Computed values

DFT-r2SCAN run on zinc sulfide (P3m1, no. 156) finished: length of lattice vector a = 3.809 Å, cell length c = 24.90 Å, density ρ = 4.138 g cm⁻³, mean nearest-neighbour distance = 2.333 Å, distance from sulfur to the closest atom in its first coordination shell = 2.332 Å, d_max from S to its first coordination shell = 2.338 Å; vs measured: ZnS (wurtzite 2H, P63mc): density = 4.09 g/cm³ (X-ray density)
DFT (LDA) run on hexagonal diamond silicon (P6_3/mmc, no. 194), uniaxial [1-100] strain of +1% finished: energy difference ΔE with respect to the unstrained lattice = 1.065 meV per atom, uniaxial normal stress (compression negative) = 1.745 GPa
PET-MAD-S 1.6 (machine-learned potential) run on Ti2NbCo9 (Cmmm, no. 65), uniaxial [100] strain of +3.6% finished: volume per atom = 11 Å³/atom
DFT-PBE run on WReO6, freestanding sheet (remark: doubtful) finished: WF = 6.5 eV
r2SCAN+rVV10 run on ordered Ge0.125Si0.875C (P3m1, no. 156), +2% strain along [0001], no Poisson relaxation (remark: doubtful: the result may have an error that comes from the set-up or the analysis) finished: effective mass of electrons = 0.35 m₀
DFT-PBEsol run on In6AlPAs6 (Cm), +2% biaxial strain in the (010) plane finished: energy difference ΔE with respect to the unstrained lattice = 7.408 meV per atom, mean in-plane stress (negative in compression) = 2.196 GPa
DFT-PBE run on SbFeNi2O6 (R3, no. 146) finished: spin polarization ratio near the Fermi energy = -99.59 %, maximum local spin moment = 1.488 μ_B
PBE+U run on Li5CoMn2O8 (C2, no. 5) finished: maximum local spin moment = 3.090 μ_B
optB88-vdW run on HfAlC2 (R-3m, no. 166), ε_biax = +1% in the (0001) plane finished: calculated electronic band gap = 0.0 eV
DFT-PBEsol run on Pt3CoSi4 (P21/m), +1% biaxial strain in the (010) plane finished: length of lattice vector a = 5.443 Å, lattice constant b = 3.478 Å, cell length c = 11.92 Å, density ρ = 11.14 g cm⁻³, mean nearest-neighbour distance = 2.364 Å, distance from silicon to the closest atom in its first coordination shell = 2.311 Å
AM05 run on VCoSi (F-43m, no. 216), +3% strain along [001], no Poisson relaxation (remark: without LO-TO splitting) finished: highest-frequency Γ mode without LO–TO splitting = 371 cm^-1
r2SCAN+rVV10 run on ordered In0.5Ga0.5Se (R3m, no. 160) finished: calculated E_g^dir = 0.866 eV
DFT-PBEsol run on indium bismuthide (P4/nmm, no. 129) finished: density of electronic states g(E) within roughly 0.4 eV on either side of the Fermi level = 0.342 states/eV per atom
WC run on A15 Zr3Sn (Pm-3n, no. 223) finished: heat of formation = -0.4 eV/atom
PET-MAD-S 1.6 (machine-learned potential) run on ordered W0.875Mo0.125 (P-4m2, no. 115), uniaxial [110] strain of -2% finished: volume per atom = 16 Å³/atom
MACE-MPA-0 (machine-learned potential) run on YSc2InN4 (P4mm), at 2.5 GPa finished: volume per atom = 13 Å³/atom
r2SCAN0 run on ordered WS1.25Se0.75 (Pm, no. 6), Pm ordered phase, 25% dissimilar pairs (remark: doubtful: it includes the strain energy of another functional's geometry) finished: relative energy vs. the Pm ordering with 45% heteroatomic pairs = 5.141 meV per atom
DFT-PBE run on wurtzite CdSe (P63mc) finished: volume per atom = 30 Å³/atom; vs measured: volume = 28.05 Å³/atom (diffraction)
DFT (LDA) run on η2-AlCu (C2/m), +1.6% uniaxial strain along [100], other dimensions held finished: calculated electronic band gap = 0.0 eV; vs measured: unstrained AlCu (C2/m): band gap = 0 eV (metallic, no gap)
PBE+D3(BJ) run on AlBNAs (P-6m2, no. 187), ε_biax = +1% in the (0001) plane finished: effective mass of electrons = 0.26 m₀
LAK run on tungsten trioxide (Pm-3m, no. 221) finished: bulk elastic modulus = 258 GPa; vs measured: WO3 (P21/c): bulk modulus = 27 GPa
RPBE run on KSbO2 (R-3m, no. 166) (remark: doubtful: the gap is so narrow that the bands may be inverted) finished: hole effective mass (harmonic mean over directions) = 2.207 m₀
revTPSS run on LuAg2In (Fm-3m, no. 225) (remark: doubtful: it includes the strain energy of another functional's geometry) finished: heat of formation = -0.4 eV/atom
r2SCAN+D3(BJ) run on PtSTe (P3m1, no. 156) finished: volume per atom = 21 Å³/atom